Within PBEsol, NiNbTi [Ima2, No. 46] (remark: without LO-TO splitting) is found to have a highest zone-center phonon frequency of 329 cm⁻¹.
Within PBEsol, Pt₂Ti₂Mg [P4/mbm, No. 127] (remark: without LO-TO splitting) is found to have a highest zone-center phonon frequency of 299 cm⁻¹.
Within PBEsol, NbTa₂VC₄ [R3m, No. 160] (remark: without LO-TO splitting) is found to have a highest zone-center phonon frequency of 693 cm⁻¹.
TlLiKSb [R3m, No. 160] was studied in PBEsol (remark: without LO-TO splitting), where its highest zone-center phonon frequency equals 362 cm⁻¹.
Nb₁₁Hf [Cmmm, No. 65] was studied in PET-MAD-S 1.6 (machine-learned potential) (remark: without LO-TO splitting), where its highest zone-center phonon frequency equals 194 cm⁻¹.
Within PET-OMat-S (machine-learned potential), CoPt3 [P4/mmm] (remark: without LO-TO splitting) is found to have a highest zone-center phonon frequency of 232 cm⁻¹.
Zr4Al [I4/m] was studied in PBEsol (remark: without LO-TO splitting), where its highest zone-center phonon frequency equals 246 cm⁻¹.
WRbCl₆ [R-3m, No. 166] was studied in PET-MAD-S 1.6 (machine-learned potential) (remark: without LO-TO splitting), where its highest zone-center phonon frequency equals 375 cm⁻¹.
Within PBEsol, MgMn2Rh3 [P4/mmm] (remark: without LO-TO splitting) is found to have a highest zone-center phonon frequency of 306 cm⁻¹.
Within PBEsol, Ti₃C₂N [Immm, No. 71] (remark: without LO-TO splitting) is found to have a highest zone-center phonon frequency of 679 cm⁻¹.
Within PBEsol, LiNbO3-type MgTiO3 [R3c] (remark: without LO-TO splitting) is found to have a highest zone-center phonon frequency of 782 cm⁻¹. Experimentally, MgTiO3 (R-3) has a highest zone-centre phonon of 714 cm⁻¹ (powder, 293 K, Raman spectroscopy).
SrPd2Sb [Pnma] was studied in PBEsol (remark: without LO-TO splitting), where its highest zone-center phonon frequency equals 213 cm⁻¹.
RuSrSi₃ [I4mm, No. 107] was studied in PBEsol (remark: without LO-TO splitting), where its highest zone-center phonon frequency equals 368 cm⁻¹.
Sn₂Pd₃Mg₂ [R3m, No. 160] was studied in PET-OMat-S (machine-learned potential) (remark: without LO-TO splitting), where its highest zone-center phonon frequency equals 250 cm⁻¹.
CdSr₂PAs [Cmc2₁, No. 36] was studied in PET-MAD-S 1.6+D3(BJ) (machine-learned potential) (remark: without LO-TO splitting), where its highest zone-center phonon frequency equals 261 cm⁻¹.
Within PET-OMat-S (machine-learned potential), BiMgCa [I4/mmm, No. 139] (remark: without LO-TO splitting) is found to have a highest zone-center phonon frequency of 214 cm⁻¹.
Mn5FeCo4 [P4/mmm] was studied in MEAM (force field) (remark: without LO-TO splitting), where its highest zone-center phonon frequency equals 247 cm⁻¹.
SnInMg₂Sr [I4mm, No. 107] was studied in PET-MAD-S 1.6 (machine-learned potential) (remark: without LO-TO splitting), where its highest zone-center phonon frequency equals 232 cm⁻¹.
Th₂S₂SeH₂ [R-3m, No. 166] was studied in rVV10 (remark: without LO-TO splitting), where its highest zone-center phonon frequency equals 1071 cm⁻¹.
TiMoN [P4/nmm] was studied in PET-MAD-S 1.6 (machine-learned potential) (remark: without LO-TO splitting), where its highest zone-center phonon frequency equals 647 cm⁻¹.
Sn₆CuNi [R-3, No. 148] was studied in r2SCAN (remark: without LO-TO splitting), where its highest zone-center phonon frequency equals 229 cm⁻¹.
V5Ni [Cmmm] was studied in PBEsol (remark: without LO-TO splitting), where its highest zone-center phonon frequency equals 305 cm⁻¹.
Within PBEsol, Nb₃Ge₂ [P4/mbm, No. 127] (remark: without LO-TO splitting) is found to have a highest zone-center phonon frequency of 295 cm⁻¹.
NbHf₄C₂N₃ [Cm, No. 8] was studied in PBEsol (remark: without LO-TO splitting), where its highest zone-center phonon frequency equals 634 cm⁻¹.
ZnPt₂RhSc₄ [R-3m, No. 166] was studied in PBEsol (remark: without LO-TO splitting), where its highest zone-center phonon frequency equals 258 cm⁻¹.
Within MACE-MPA-0 (machine-learned potential), Pd₅Te [Cmmm, No. 65] (remark: without LO-TO splitting) is found to have a highest zone-center phonon frequency of 170 cm⁻¹.
Rh4Ni [R-3m] was studied in r2SCAN (remark: without LO-TO splitting), where its highest zone-center phonon frequency equals 260 cm⁻¹.
Within MACE-MPA-0 (machine-learned potential), VNb₂HfC₄ [I4/mmm, No. 139] (remark: without LO-TO splitting) is found to have a highest zone-center phonon frequency of 619 cm⁻¹.
Within PBEsol, Ni₃Pd₂ [R-3m, No. 166] (remark: without LO-TO splitting) is found to have a highest zone-center phonon frequency of 292 cm⁻¹.
AlIn₄P₄As [I-4m2, No. 119] was studied in PBEsol (remark: without LO-TO splitting), where its highest zone-center phonon frequency equals 399 cm⁻¹.
Ni₄PdCo₂ [R-3m, No. 166] was studied in PBEsol (remark: without LO-TO splitting), where its highest zone-center phonon frequency equals 302 cm⁻¹.
Ag₂SiSeTe₂ [Cmc2₁, No. 36] was studied in MACE-MPA-0 (machine-learned potential) (remark: without LO-TO splitting), where its highest zone-center phonon frequency equals 326 cm⁻¹.